Computed values

compound  space group  system  method  remark  result  measured
Ti(CO3)2  P21/c  -  Boltzmann equation in r2SCAN  -  mode-averaged phonon linewidth normalized by frequency at room temperature with the r2SCAN meta-GGA 8.5 %  -
Sc5GeTe4  I4/m  -  Ziman's formula (on r2SCAN's electron-phonon coupling, with PBEsol's spin-orbit correction)  -  d ln ρe-ph/dT at room temperature (r2SCAN, SOC-corrected where applicable) 0.360 % per K  -
wurtzite MgSe  P63mc  temperature: 300, mass of: Se, mass: 127.6  Boltzmann equation in r2SCAN+rVV10, with Se's mass set to 127.6  -  r2SCAN Boltzmann-transport lattice thermal conductivity κ_lat at room temperature, averaged over x, y and z, with the mass of one element artificially changed 20.75 W/mK; maximum directional κL at room temperature from the r2SCAN phonon Boltzmann transport equation with one element's mass modified 24.21 W/mK; lowest directional κL at room temperature (r2SCAN, phonon BTE, mass of one element altered) 19.02 W/mK; κL,max/κL,min at room temperature (r²SCAN, BTE, mass of one element modified) 1.27; r2SCAN BTE isotope-pure κph at room temperature, averaged over directions, with one element assigned a different mass 22.93 W/mK; mean relative phonon linewidth at room temperature (BTE, r2SCAN, one element's mass changed) 0.80 %  -
dicalcium stannate (Ca2SnO4)  Pbam  -  Meep, on r2SCAN+rVV10 with the gap of HSE06  -  efficiency η of a metalens zone (λ = 532 nm) 20.6 %  -
Bi2Al4O9  Pbam  -  r2SCAN0  -  ε∞ 3.64; frequency of the lowest-lying optic mode at the zone centre 69 1/cm; max. Gamma-point phonon frequency (incl. LO/TO splitting) 973 1/cm  -
Mg8ZnN6  P6_3/mcm  -  HSE06 hybrid DFT  -  computed smallest valence-to-conduction band separation at the same k-point 2.18 eV  -
Sc3Rh4Hg  R-3m  (01-18)-oriented surface  r2SCAN meta-GGA  -  vacuum work function 4.1 eV  -
LiRuO2  Pnnm  -  r2SCAN meta-GGA  -  maximum on-site magnetic moment 0.10 Bohr magnetons; Js 0.06 T; abs(P(EF)) 5 %  -
Y4Ga2O  Cmce  (110)-oriented surface  r2SCAN meta-GGA  -  surface energy per unit area 1.1 J/m^2  -
zinc carbodiimide (ZnCN2)  I-42d  -  r2SCAN+rVV10  -  average volume per atom 13 Å³ per atom  volume = 13.16 Å³/atom (293 K, diffraction)
Sc2VO4  C2/m  temperature: 300  Boltzmann equation in r2SCAN+U  without scattering by spins  average lattice thermal conductivity at room temperature (r2SCAN+U) 16.85 W/mK; κ_lat along the lowest-conductivity axis (T = 300 K, BTE, r²SCAN+U) 13.04 W/mK; r2SCAN+U Boltzmann-transport phonon thermal conductivity anisotropy factor (highest/lowest direction) at room temperature 1.56  -
Ti2V4O9  P-3c1  -  r2SCAN+U  -  average volume per atom 10 Å³ per atom  -
Nb3Mo  Fm-3m  -  r2SCAN meta-GGA  -  shear modulus of elasticity 28 GPa; Young's modulus (Y) 79 GPa  -
KYGeS4  P2_1  -  r2SCAN meta-GGA  -  K0 26 GPa  -
potassium scandium double molybdate (KScMo2O8)  P-3m1  -  AMSET (on r2SCAN's bands)  -  μe in the photodiode 7.2 cm2/V·s; hole mobility in the photodiode 2.8 cm2/V·s  -
MgIn10O16  R3m  (11-20)-oriented surface  r2SCAN meta-GGA  -  surface energy per unit area 1.3 J/m^2  -
Hf4AlC2  Cmcm  (023)-oriented surface  r2SCAN meta-GGA  -  vacuum work function 3.7 eV  -
GaAl2N3  Cm  -  Boltzmann equation in r2SCAN  -  relative coherence contribution to the lattice thermal conductivity at room temperature (BTE, r2SCAN) 0.00 %; lattice thermal conductivity anisotropy ratio κ_max/κ_min at room temperature (BTE, r2SCAN) 1.47; lowest principal lattice thermal conductivity at room temperature from the phonon Boltzmann equation with r2SCAN force constants 105.80 W/mK; mean fractional phonon linewidth at room temperature from r²SCAN Boltzmann transport calculations 0.30 %; average lattice thermal conductivity at room temperature (r2SCAN) 129.2 W/mK  -
Sr3Al2P4  C2/c  -  r2SCAN meta-GGA  -  mass density 3.26 g/cc; decomposition energy (negative if stable) -48 meV/atom; cohesive energy (E_coh) 4.09 eV/atom  -
Bi2AlSe2BrCl4  P-1  -  r2SCAN+rVV10  -  formation energy from the elements -1.2 eV/atom  -
Pd3Zn  I4/mmm  -  r2SCAN meta-GGA  -  magnetic moment 0.0 μ_B/atom  -
AgGaSeS  Cc  -  derived from AMSET without the carriers' screening of phonons (r2SCAN's bands fitted to HSE06's, with spin-orbit coupling), and from the phonons' Boltzmann equation (r2SCAN)  -  n-type zT_max at 600 K with κ_lat extrapolated from 300 K 0.54  -
LaAgIn5  P4/mmm  -  isotropic Eliashberg theory in r2SCAN  -  Tc (iso. Eliashberg, r2SCAN, incl. any SOC correction) 1.1 K  -
Ti2VO4  Fdd2  temperature: 300  Boltzmann equation in the hybrid HSE06  without scattering by spins  average lattice thermal conductivity at room temperature from the Boltzmann transport equation (HSE06) 9.91 W/mK; lowest principal lattice thermal conductivity (LTC) at room temperature from an HSE06 phonon BTE calculation 7.83 W/mK; lattice thermal conductivity anisotropy ratio κ_max/κ_min at room temperature (BTE, HSE06) 1.61  -